Computed values

| formula | space group | method | result | measured |
|---|---|---|---|---|
| monoclinic CaMgBr$_{4}$ | C2/m, monoclinic | r²SCAN with spin–orbit coupling | SOC-induced split-off energy of the valence band 0.51 eV; energy separation of the spin-split valence bands 0.00 meV; valence-band spin-splitting constant 0.00 eV Å; SOC-induced conduction-band spin splitting 0.00 meV; CB spin-splitting coefficient α 0.00 eV Å | - |
| cubic Sc$_{3}$NbO | Pm-3m, cubic | r2SCAN | ΔH$_{f}$ -1.16 eV per atom | - |
| orthorhombic Y$_{2}$Rh$_{2}$Ga | Immm, orthorhombic | r2SCAN | unscreened free-electron (Drude) plasma energy 3.78 eV; lowest principal unscreened plasma frequency 2.59 eV; first (lowest) plasmon energy 12.48 eV; solar absorptance at zero transmittance 44 %; daylight transmittance of a 10 nm film 33 %; hyperbolic spectral bandwidth Δ(ħω) 0.00 eV | - |
| triclinic BaSr$_{3}$Co$_{4}$O$_{12}$ | P1, triclinic | HSE06 | calculated VBM–CBM gap 2.75 eV | - |
| C14 Nb$_{2}$Ni$_{3}$Si | - | r2SCAN | fractional change in magnetic moment per fractional change in volume 1.26; bulk modulus 221 GPa | - |
| C10H8O2 | P-1 | r²SCAN+rVV10 | average volume per atom 9.2 Å³ per atom | volume = 9.27 Å³/atom (295 K, diffraction) |
| cubic V$_{6}$WGe | Pm-3, cubic | r2SCAN | electric field gradient V$_{zz}$ at V -4.51 ×10²¹ V/m²; asymmetry parameter of the electric field gradient at V 0.11; V quadrupolar coupling constant C$_{Q}$ (absolute value) 5.67 MHz; highest pure quadrupole resonance frequency of vanadium 1.21 MHz; electric field gradient V$_{zz}$ at W 0.00 ×10²¹ V/m²; electric field gradient V$_{zz}$ at Ge 0.00 ×10²¹ V/m² | - |
| ScNiP | Pnma | r2SCAN | interband imaginary permittivity ε″ at 3 eV 14; interband imaginary permittivity ε″ at 5 eV 9.0 | - |